Calculated properties

According to PET-OMAD-S (machine-learned potential), ordered W₀.₅Mo₁.₅IrPt (Pmm2) (uniaxial strain ∥ [010]: +1.2%) has a mean atomic volume of 15 Å3/atom.
According to r2SCAN, Sn₃MgO₄ (Pmm2) (remark: doubtful: it includes the strain energy of another functional's geometry) has a ΔHf of -1.6 eV atom⁻¹.
At the PET-OMAD-S (machine-learned potential) level, ordered Mg₀.₅Zn₀.₅Al₂O₄ (F4̄3m) ((001) in-plane biaxial strain of +3.6%, no out-of-plane cell relaxation) shows an energy difference ΔE with respect to the unstrained lattice of 30.02 meV per atom and a mean in-plane stress σ∥ (positive = tensile) of 12.99 GPa.
According to PBE, Mn₂SrSi₂ (P4mm) has a mean atomic volume of 23 Å3/atom.
At the PBE0@PBE level, a nanosheet of Ga₅InTe₆ (both in-plane lattice constants changed by +1.2%) shows a calculated band gap Eg of 2.7 eV.
According to PBEsol, huanzalaite (WMgO₄) (under biaxial strain of +0.8% in the (100) plane) has a static dielectric constant ε0 of 14. In the lab, unstrained WMgO4 (P2/c) shows a static permittivity of 18 (298 K, eps11 component, 5-500 kHz).
At the PBE level, Mg₃P₂ (Pn3̄m) (under biaxial strain of -0.75% in the (111) plane) shows a mean atomic volume of 22 Å3/atom. As measured, unstrained Mg3P2 (Pn-3m) has a volume of 20.75 Å³/atom (diffraction).
According to r2SCAN, FeAgK₂F₆ (I4/mmm) has a maximum site-projected spin moment of 4.250 Bohr magnetons.
According to r2SCAN, ordered Hf₀.₇₅Zr₀.₂₅O₂ (Pmm2) has an E − E(I4̄2m ordering) of -0.068 meV per atom.
According to rigid-ion Morse (force field), ordered Mg₀.₅Zn₀.₅O (P3m1) has a mean atomic volume of 12 Å3/atom.
According to PBE, Mo₃HfN₄ (C2/m) (uniaxially strained by +3.6% along [100], zero transverse strain) has an average nearest-neighbor distance of 2.214 Å, a shortest bond length from Mo to its first coordination sphere of 2.191 Å and a distance from Mo to its farthest first-shell neighbor of 2.289 Å.
At the LDA level, V2SSe3 (P3m1) shows a net spin moment of 0.1 μB per atom.